Calculated properties

| formula | space group | method | calculated E_g^dir [eV] | measured |
|---|---|---|---|---|
| α-cristobalite GeO2 | - | r²SCAN | 4.20 | GeO2 (rutile, P42/mnm): band gap = 4.68 eV (10 K, optical absorption) |
| SbF3 | Ama2 | HSE | 6.11 | - |